DFT results

Compound & Space group & System & Method & Volume [Å³ per atom] & experiment \\
\hline
AlIrMo$_6$ & P4/mmm & - & DFT (PBEsol) & 15.0 & - \\
TlMnTi$_2$ & P4/mmm & - & MACE-MPA-0 (machine-learned potential) & 16.7 & - \\
W$_2$V$_5$Ta & I4/mmm & - & HISS & 14.2 & - \\
ZrTe & P-6m2 & +2.4% biaxial strain in the (10-10) plane & PET-OMat-S (machine-learned potential) & 24.9 & unstrained ZrTe (P-6m2): volume 23.68 Å³/atom (diffraction) \\